Simulation summary

formula & symmetry & case & experiment & functional & remark & result \\
\hline
Al$_2$B$_3$N$_5$ & R3m & ε_[0001] = +3%, uniaxial & - & DFT-PBEsol & - & average transverse strain -0.368 % \\
Ta$_6$C$_2$N & P312 & ε$_{biax}$ = -1.5% in the (0001) plane & - & DFT-PBE & - & ε$_{zz}$ (z normal to the (0001) plane) 1.215 % \\
Na$_3$AgO & Pm-3m & ε$_{biax}$ = -2.4% in the (001) plane & - & DFT-PBEsol & - & volume 18.8 A^3/atom \\
Ag$_2$GeS$_3$ & Cc & - & Ag2GeS3 (Cmc21): volume 22.06 Å³/atom (diffraction) & DFT-PBEsol & - & volume 21.5 A^3/atom \\
GaBN$_2$ & P3m1 & - & - & DFT-PBEsol & - & elastic stiffness coefficient c$_{13}$ 108.4 GPa; elastic stiffness coefficient c$_{33}$ 688.4 GPa; elastic stiffness coefficient c$_{44}$ 126.5 GPa; polycrystalline Poisson's ratio ν (Hill average) 0.264; hardness (Vickers, empirical estimate) 20.78 GPa; longitudinal wave velocity of the polycrystalline aggregate 9.023 km/s \\
Na4HgAs2 & R-3m & - & - & PET-OMat-S (machine-learned potential) & - & enthalpy of formation -0.41 eV atom⁻¹ \\
chromium thiobromide & - & freestanding sheet, ε$_{yy}$ = +2.4%, other strain components zero, y in-plane and ⊥ shortest lattice vector & - & DFT (r2SCAN) & - & total magnetic moment per atom 1.00 μ_B/atom \\
CaMg$_2$Sb$_2$ & P-3m1 & fixed CaMg$_2$Bi$_2$ cell & - & r²SCAN+D4 & - & harmonic average of the effective mass of holes over crystal directions 0.248 m₀; Hill shear modulus 26.68 GPa; VRH-averaged elastic modulus E 63.88 GPa; elastic stiffness coefficient c$_{11}$ 75.11 GPa; elastic stiffness coefficient c$_{12}$ 21.53 GPa \\
CaCo$_2$CO & Fmmm & under an applied pressure of 2 GPa & - & PET-OMat-S (machine-learned potential) & doubtful: it relaxed to a cell whose proportions differ from the given one's by over 8% & volume 13.7 A^3/atom \\
La$_2$MgPb & P6$_3$/mmc & - & - & DFT-PBEsol & - & volume 30.2 A^3/atom \\
LaPt3B & P6/mmm & -1.6% biaxial strain in the (0001) plane & - & DFT (r2SCAN) & - & a-axis length 5.364 Å; cell length c 6.990 Å; mass density 14.01 g/cm³; average distance from each atom to its closest neighbor 2.420 Å; minimum distance from Pt to its nearest neighbors 2.227 Å; distance from platinum to the furthest atom in its first coordination sphere 2.227 Å \\
Zr$_2$TaCo$_2$Si$_3$ & Cmc2$_1$ & ε$_{biax}$ = +0.8% in the (001) plane & - & DFT-PBEsol & - & computed VBM–CBM gap 0.00 eV \\
InHgO & Cmme & - & - & DFT-PBEsol & doubtful: it includes the strain energy of another functional's geometry & enthalpy of formation -0.12 eV atom⁻¹ \\
hcp Ag & P63/mmc & - & volume 17.81 Å³/atom (diffraction) & PET-OMat-S (machine-learned potential) & - & volume 17.9 A^3/atom \\
Y$_2$PbSnO$_6$ & R-3 & fixed La$_2$PbSnO$_6$ cell & - & LAK & - & computed minimum direct band gap 3.350 eV \\
Ba$_2$ZrTiO$_6$ & Fm-3m & - & - & PBE+U & doubtful: it includes the strain energy of another functional's geometry & E − E(P4/mmm) -10.84 meV per atom \\